| Crystal | Symmetry | Case | observed | Functional | Average volume per atom [Å^3/atom] |
|---|---|---|---|---|---|
| Zn2Cd3STe4 | R3m, no. 160 | - | - | r2SCAN meta-GGA | 30.6 |
| In8Ag | I4/mmm, no. 139 | at 6 gigapascals | - | r2SCAN meta-GGA | 22.6 |
| Zn2HgS2Se | P3m1, no. 156 | - | - | r2SCAN meta-GGA | 22.6 |
| ZrHfSr2P4 | Imma, no. 74 | - | - | r2SCAN meta-GGA | 22.7 |
| CSe2 | Pa-3 | - | - | vdW-DF2 | 20.4 |
| Na3TeF | Pm-3m | +1.5% biaxial strain in the (001) plane | - | DFT (PBEsol) | 20.7 |
| ramsdellite-type titanium dioxide | - | +1.2% uniaxial deformation along [001] | unstrained TiO2 (Pnma): volume 11.43 Å³/atom (diffraction) | HSE06 hybrid DFT | 11.4 |
| Li4Sr4As3P | Pm | at 1 GPa | - | BEEF-vdW | 22.6 |
| WZn2O4 | C2/c, no. 15 | - | - | HSE06 hybrid DFT | 13.7 |
| HfTi2S4Se2 | Cm, no. 8 | at 4 gigapascals | - | rev-vdW-DF2 | 19.1 |
| Mn2CaC2 | Fddd, no. 70 | AFM, alternating (010) planes | - | DFT (PBEsol) | 11.3 |
| calcium thioaluminate | I422, no. 97 | +1.6% uniaxial deformation along [100] | - | r2SCAN meta-GGA | 22.1 |
| RhAuGeS4 | Imma, no. 74 | (100)-plane biaxial strain: -1.5% | - | DFT (PBEsol) | 18.0 |
| ZnSnMg2O4 | P2/m, no. 10 | at 4 gigapascals | - | SCAN | 11.0 |
| chalcopyrite CuBSe2 | - | (001)-plane biaxial strain: -1.5% | - | HSE06 hybrid DFT | 16.7 |
| CdInTlGeTe4 | I222, no. 23 | - | - | r2SCAN meta-GGA | 32.4 |